We ran PET-MAD-S 1.6 (machine-learned potential) on Ge3Si (P3m1) (-1.5% uniaxial strain along [0001]) and found that its frequency of the lowest Γ-point optical mode (negative values denote imaginary frequencies) is 70.59 cm^-1.
When Ba2GaTaO6 (P4/mmm) is calculated with TPSS, the calculated direct band gap is 1.738 eV.
When selenium (Pm$\bar{3}$m, #221) is calculated with DFT (r2SCAN), the bulk elastic modulus is 76 GPa. As measured, Se (phase not stated) has a bulk modulus of 9.1 GPa (298 K, isothermal).
We ran DFT (PBEsol) on ordered FeSn$_{0.5}$Si$_{0.5}$ (P$\bar{6}$m2, #187) and found that its formation enthalpy is -0.12 eV/atom.
We ran DFT-LDA on VSnS$_{3}$Se (P3m1, #156) (remark: doubtful: it includes the strain energy of another functional's geometry) and found that its formation enthalpy is -0.57 eV/atom.
We ran r²SCAN+D3(BJ)-ATM on gamma-GaSe (R3m) (+3% biaxial strain in the (0001) plane) and found that its atomic volume is 25.7 Å³ per atom. When unstrained GaSe (P63/mmc) is measured, the volume is 24.24 Å³/atom (diffraction).
We ran HSE06@PBE on ordered Na$_{2}$AuSb$_{0.5}$As$_{0.5}$ (Amm2, #38) ((100) plane strained biaxially by -1.5%) and found that its calculated E$_{gap}$ is 0.71 eV.
When InGaO3 (R3c) is calculated with DFT (PBE), the calculated direct band gap is 1.849 eV. In experiments on InGaO3 (β-Ga2O3 type, C2/m), the band gap is 3.3 eV (approximate).
When EuSiSb$_{2}$ (P3m1, #156) is calculated with SevenNet-l3i5 (machine-learned potential) (remark: doubtful: it relaxed to a cell whose proportions differ from the given one's by over 8%), the G$_{VRH}$ is 6.31 GPa, the polycrystalline Young's modulus (Hill) is 17.61 GPa, the elastic modulus C$_{11}$ is 34.05 GPa, the elastic modulus C$_{12}$ is 18.77 GPa, the elastic modulus C$_{13}$ is 24.16 GPa and the elastic modulus C$_{33}$ is 65.05 GPa.
When Ag$_{3}$Cu$_{3}$In$_{2}$ intermetallic (Pmm2, #25) is calculated with PET-OMat-S (machine-learned potential), the formation enthalpy is 0.03 eV/atom.
When ordered Sc$_{0.5}$Al$_{0.5}$N (Cm, #8) is calculated with SCAN, the m$_{e}$* is 1.07 m₀.
When NaBiZr$_{2}$O$_{6}$ (sodium bismuth zirconium oxide) (R3, #146) ((10$\bar{1}$0) plane strained biaxially by +1%) is calculated with DFT (r2SCAN), the calculated E$_{gap}$ is 3.79 eV.
We ran DFT (PBE) on tin disulfide (I$\bar{4}$2d, #122) and found that its atomic volume is 30.9 Å³ per atom.
We ran PET-OMat-S (machine-learned potential) on ThRu2Ge2 (I4/mmm) and found that its frequency of the lowest Γ-point optical mode (negative values denote imaginary frequencies) is 81.40 cm^-1.
We ran optB88-vdW on B2 ScAl ((001) plane strained biaxially by -1%) and found that its average DOS within approximately ±0.2 eV of the Fermi level is 0.424 states/eV per atom, its average Fermi velocity is 4.343 10⁵ m/s, its strain-induced change in total energy is 0.515 meV/atom and its mean in-plane stress σ$_{∥}$ (positive = tensile) is -0.420 GPa.
When rutile-type zirconium dioxide ((001)-plane biaxial strain: +3.6%, cell clamped out of plane) is calculated with rigid-ion Morse (force field) (remark: without LO-TO splitting), the highest Γ-point phonon frequency is 804 cm^-1. In the lab, unstrained ZrO2 (monoclinic, P21/c) shows a highest zone-centre phonon of 753 cm⁻¹ (powder, Raman spectroscopy).
We ran DFT (PBEsol) on InGa$_{2}$N$_{3}$ (indium gallium nitride) (Cm, #8) ((001) plane strained biaxially by -3%) and found that its largest N–ligand distance in the first coordination shell is 2.132 Å and its lattice strain Δd/d$_{0}$ of the (001) planes is 1.757 %.
When Ga$_{2}$Al$_{3}$NAs$_{4}$ (I$\bar{4}$m2, #119) is calculated with PET-OMat-S (machine-learned potential), the formation enthalpy is -0.41 eV/atom.
We ran DFT (PBEsol) on HfTaC2 (R-3m) and found that its (ρλ)_ab is 10.38 10⁻¹⁶ Ω m² and its product of resistivity and electron mean free path along the c direction is 9.506 10⁻¹⁶ Ω m².
We ran r²SCAN+rVV10 on hexagonal molybdenum ditelluride (+1.2% [1$\bar{1}$00] uniaxial strain) and found that its frequency of the lowest Γ-point optical mode (negative values denote imaginary frequencies) is 23.44 cm^-1.
When ordered W$_{0.75}$Mo$_{0.25}$Se$_{2}$ (P$\bar{6}$m2, #187) is calculated with GFN1-xTB (tight binding), the calculated direct band gap is 1.300 eV.
We ran DFT (PBEsol) on mu-Nb$_{6}$Co$_{7}$ ((0001) plane strained biaxially by +1%) and found that its atomic volume is 13.3 Å³ per atom.
When Si4Ge3C (P-43m) is calculated with DFT-LDA (remark: doubtful), the average DOS within approximately ±0.2 eV of the Fermi level is 0.055 states/eV per atom.
We ran HSE06@PBE on La4N2Se3 (Pnnm) and found that its calculated E$_{gap}$ is 2.02 eV.
When HfZr$_{2}$N$_{3}$ (hafnium zirconium nitride) (P$\bar{6}$m2, #187) is calculated with DFT (PBEsol), the formation enthalpy is -1.93 eV/atom.
When K$_{4}$ZnP$_{2}$ (potassium zinc phosphide) (R$\bar{3}$m, #166) ((0001) plane strained biaxially by +4.5%) is calculated with DFT (PBEsol), the atomic volume is 35.8 Å³ per atom. As measured, unstrained K4ZnP2 (R-3m) has a volume of 34.53 Å³/atom (diffraction).
We ran DFT (PBE) on wurtzite lithium chloride and found that its atomic volume is 20.9 Å³ per atom. Experiment gives LiCl (Fm-3m) a volume of 17.00 Å³/atom (diffraction).
When hcp silver ((0001) plane strained biaxially by -2.4%) is calculated with GFN1-xTB (tight binding), the atomic volume is 18.6 Å³ per atom. Experiment gives unstrained Ag (P63/mmc) a volume of 17.81 Å³/atom (diffraction).
When Hf$_{5}$NbN$_{6}$ (hafnium niobium nitride) (C2/m, #12) is calculated with PET-OMat-S (machine-learned potential), the bulk elastic modulus is 260 GPa.
When ordered CdS$_{0.8}$Se$_{0.2}$ (Imm2, #44) is calculated with PET-MAD-S 1.6 (machine-learned potential), the atomic volume is 26.0 Å³ per atom.
When HfVN2 (P-3m1) is calculated with DFT (PBE), the ρ$_{calc}$ is 9.979 g/cc, the average nearest-neighbour interatomic distance is 2.183 Å, the unit cell dimension a is 3.012 Å, the c is 5.452 Å and the mean V-site bond distance (CN = 6) is 2.156 Å.
When In$_{3}$P$_{2}$Sb (P3m1, #156) is calculated with DFT (PBEsol), the formation enthalpy is -0.11 eV/atom.